Calculated properties

crystal & space group & functional & remark & result & observed \\
\hline
triclinic Cs$_{7}$Mo$_{3}$O$_{13}$ & #2 & r²SCAN+U & the magnetic order is undecided & largest atom-resolved magnetic moment 0.92 μ_B; net magnetization 0.02 T; E(lowest non-FM order) − E(FM) 0.0 meV per magnetic atom & - \\
monoclinic CsNb$_{3}$O$_{6}$ & #8 & r²SCAN+rVV10 & the magnetic order is undecided & largest atom-resolved magnetic moment 0.30 μ_B; net magnetization 0.13 T; E(lowest non-FM order) − E(FM) 0.0 meV per magnetic atom & - \\
Li6MnO4 & P42/nmc & r²SCAN+U & - & largest atom-resolved magnetic moment 3.97 μ_B; net magnetization 0.00 T; E(lowest non-FM order) − E(FM) -3 meV per magnetic atom & - \\
monoclinic LaGd$_{5}$Al$_{6}$O$_{18}$ & #11 & r2SCAN & the magnetic order is undecided & largest atom-resolved magnetic moment 6.88 μ_B; net magnetization 0.00 T; E(lowest non-FM order) − E(FM) -2 meV per magnetic atom & - \\
monoclinic Mn$_{5}$C$_{2}$ & #15 & r2SCAN & - & largest atom-resolved magnetic moment 3.01 μ_B; net magnetization 0.20 T; abs((N_↑ − N_↓)/(N_↑ + N_↓)) at E$_{F}$ 13 %; E(lowest non-FM order) − E(FM) -96.6 meV per magnetic atom & - \\
hexagonal Ta$_{2}$Co$_{3}$Ge & #194 & r2SCAN & - & largest atom-resolved magnetic moment 1.05 μ_B; net magnetization 0.00 T; abs((N_↑ − N_↓)/(N_↑ + N_↓)) at E$_{F}$ 0.00 %; E(lowest non-FM order) − E(FM) -7 meV per magnetic atom & - \\
cubic CaCu$_{3}$Pt$_{4}$O$_{12}$ & #204 & r2SCAN & - & largest atom-resolved magnetic moment 0.61 μ_B; net magnetization 0.00 T; E(lowest non-FM order) − E(FM) -8 meV per magnetic atom & - \\
orthorhombic MnNi$_{3}$Al$_{4}$ & #65 & r2SCAN & - & largest atom-resolved magnetic moment 3.12 μ_B; net magnetization 0.00 T; abs((N_↑ − N_↓)/(N_↑ + N_↓)) at E$_{F}$ 0.00 %; E(lowest non-FM order) − E(FM) -35 meV per magnetic atom & - \\
hexagonal La$_{7}$Au$_{3}$ & #186 & r2SCAN & the magnetic order is undecided & largest atom-resolved magnetic moment 0.08 μ_B; net magnetization 0.02 T; abs((N_↑ − N_↓)/(N_↑ + N_↓)) at E$_{F}$ 9 %; E(lowest non-FM order) − E(FM) 4 meV per magnetic atom & - \\
tetragonal UAl$_{2}$Si & #123 & r2SCAN & - & largest atom-resolved magnetic moment 1.99 μ_B; net magnetization 0.00 T; abs((N_↑ − N_↓)/(N_↑ + N_↓)) at E$_{F}$ 0.00 %; E(lowest non-FM order) − E(FM) -131 meV per magnetic atom & - \\
hexagonal CrVN$_{2}$ & #194 & r2SCAN & - & largest atom-resolved magnetic moment 2.10 μ_B; net magnetization 0.00 T; abs((N_↑ − N_↓)/(N_↑ + N_↓)) at E$_{F}$ 0.00 %; E(lowest non-FM order) − E(FM) -321 meV per magnetic atom & - \\
cubic PtTcP$_{8}$F$_{24}$ & #215 & r²SCAN+rVV10 & the magnetic order is undecided & largest atom-resolved magnetic moment 0.93 μ_B; net magnetization 0.07 T & - \\
tetragonal Ni(BF$_{4}$)F & #85 & r²SCAN+U+rVV10 & - & largest atom-resolved magnetic moment 1.74 μ_B; net magnetization 0.00 T; E(lowest non-FM order) − E(FM) -27 meV per magnetic atom & - \\
MgGe28MoTe6Se24 & P1 & r2SCAN & the magnetic order is undecided & largest atom-resolved magnetic moment 2.16 μ_B; net magnetization 0.03 T; abs((N_↑ − N_↓)/(N_↑ + N_↓)) at E$_{F}$ 29 %; E(lowest non-FM order) − E(FM) 2 meV per magnetic atom & - \\
HgMnTeO6 & P312 & r2SCAN & - & largest atom-resolved magnetic moment 2.48 μ_B; net magnetization 0.00 T; E(lowest non-FM order) − E(FM) -3 meV per magnetic atom & - \\
triclinic Tl$_{2}$Ni$_{3}$Fe$_{3}$Te$_{6}$ & #1 & r2SCAN & - & largest atom-resolved magnetic moment 3.06 μ_B; net magnetization 0.00 T; abs((N_↑ − N_↓)/(N_↑ + N_↓)) at E$_{F}$ 0.00 %; E(lowest non-FM order) − E(FM) -46.8 meV per magnetic atom & - \\
Ba5Ru2O9I2 & P63/mmc & r²SCAN+rVV10 & - & largest atom-resolved magnetic moment 1.41 μ_B; net magnetization 0.00 T; E(lowest non-FM order) − E(FM) -24 meV per magnetic atom & - \\
SrFe2OS2 & Pmmn & r²SCAN+rVV10 & - & largest atom-resolved magnetic moment 2.91 μ_B; net magnetization 0.00 T; E(lowest non-FM order) − E(FM) -81 meV per magnetic atom & ordered moment = 3.3 μB (for Fe, 10 K, neutron powder diffraction) \\
cubic Fe$_{3}$Zn & #225 & OFR2 & - & largest atom-resolved magnetic moment 2.57 μ_B; net magnetization 1.80 T; abs((N_↑ − N_↓)/(N_↑ + N_↓)) at E$_{F}$ 57 %; E(lowest non-FM order) − E(FM) 83 meV per magnetic atom & - \\
tetragonal Mn$_{2}$FeN$_{3}$ & #139 & r2SCAN & - & largest atom-resolved magnetic moment 3.38 μ_B; net magnetization 0.00 T; abs((N_↑ − N_↓)/(N_↑ + N_↓)) at E$_{F}$ 0.00 %; E(lowest non-FM order) − E(FM) -68 meV per magnetic atom & - \\
monoclinic V$_{36}$Au$_{12}$C$_{25}$ & #8 & r2SCAN & - & largest atom-resolved magnetic moment 2.36 μ_B; net magnetization 0.00 T; abs((N_↑ − N_↓)/(N_↑ + N_↓)) at E$_{F}$ 0.00 %; E(lowest non-FM order) − E(FM) -65 meV per magnetic atom & - \\
orthorhombic Ta$_{2}$W$_{6}$CoAl & #51 & r2SCAN & - & largest atom-resolved magnetic moment 1.06 μ_B; net magnetization 0.00 T; abs((N_↑ − N_↓)/(N_↑ + N_↓)) at E$_{F}$ 0.00 %; E(lowest non-FM order) − E(FM) -36 meV per magnetic atom & - \\
ZnMo2O4 & P2 & r²SCAN+U & - & largest atom-resolved magnetic moment 1.72 μ_B; net magnetization 0.00 T; E(lowest non-FM order) − E(FM) -219 meV per magnetic atom & - \\
tetragonal CuNiVO$_{4}$ & #91 & r²SCAN+U & - & largest atom-resolved magnetic moment 1.64 μ_B; net magnetization 0.33 T; abs((N_↑ − N_↓)/(N_↑ + N_↓)) at E$_{F}$ 100 %; E(lowest non-FM order) − E(FM) 7 meV per magnetic atom & - \\